DFT results

formula	space group	case	expt.	functional	remark	calculated E_g [eV]
BiSb₃Se₂Te₄	-	atomically thin sheet	-	HSE06 hybrid DFT	-	1.04
PdAuSn2	-	(10-10) film, about 15 Å thick, with Sb for the outermost Sn	-	r2SCAN meta-GGA	-	0.00
HgAg3	Pm-3m	-	-	LDA (VWN)+SOC	-	0.00
ordered NiSe₀.₅S₀.₅	P-6m2, #187	(11-20) surface, 5.4 Å film	-	RPBE	-	0.00
GaSe	P6₃/mmc, #194	(10-10) surface, 9.8 Å film	bulk GaSe (phase not stated): band gap 2.13 eV (0 K)	revPBE+D3(BJ)	-	0.00
PbBi2Se4	R-3m	sheet, 2 layers	bulk PbBi2Se4 (R-3m): band gap 0.32 eV	HSE06 hybrid DFT	-	0.94
InSc₂N₃	Immm, #71	(001) surface, 19.2 Å film	-	DFT (PBEsol)	-	0.42
wurtzite GaP	P63mc	-	GaP (P63mc): band gap 2.19 eV (nanostructure, film, 10 K, photoluminescence excitation)	HSE06@PBE	-	2.17
Pb3SiSn4	Cm	-	-	vdW-DF-C09	-	0.00
ordered Hf₀.₂₅Zr₀.₇₅O₂	Immm, #71	-	-	B3LYP	-	5.53
HfTiO4	I41/a	-	HfTiO4 (orthorhombic, Pbcn): optical gap 3.42 eV (nanostructure, nanocrystalline sputtered film, allowed indirect transition, optical transmission)	PBE+U	-	3.49
Cd2ZnHgSe4	Pc	-	-	AM05	doubtful: the gap is so narrow that the bands may be crossed or inverted	0.12
Al₂Ru₃W₃Si	P-6, #174	-	-	DFT (PBE)	-	0.00
SnS	Pnma, #62	(010) surface, 4.0 Å film	bulk SnS (orthorhombic (GeS-type, Pnma)): band gap 1.09 eV (single crystal, 300 K, optical absorption)	HSE06 hybrid DFT	-	1.83
CuAlTe2	I-42d	-	band gap 2.06 eV	HSE06 hybrid DFT	-	2.13
Co₃Fe	C2/c, #15	(001) surface, 6.1 Å film	-	AM05	-	0.00
sinoite (Si₂N₂O)	-	-	-	PBE0@PBE	-	7.14
Pd₂Pt₃	C2/m, #12	(100) surface, 8.0 Å film	-	DFT (PBEsol)	-	0.00
rock salt InP	Fm-3m, #225	(001) surface, 11.1 Å film	bulk InP (phase not stated): band gap 1.35 eV (direct, approximate)	DFT-LDA	-	0.00
chalcopyrite ZnSiP2	I-42d	(110) surface, 9.5 Å film	ZnSiP2 (chalcopyrite, I-42d): band gap 2.1 eV (earlier experiments on single crystals)	HSE06@PBE	-	1.70
PtSn₃Se₄S₄	C2/m, #12	-	-	r2SCAN meta-GGA	-	0.54
rock-salt BaO	Fm-3m	(110) surface, 11.9 Å film	bulk BaO (Fm-3m): band gap 4.2 eV (single crystal)	HSE06@PBE	-	2.84
GaN	-	(10-10) surface, 11.0 Å film	bulk GaN (P63mc): band gap 3.39 eV (bulk)	HSE06@PBE	-	2.83
LiRbS	P4/nmm, #129	-	-	HSE06@PBE	-	3.99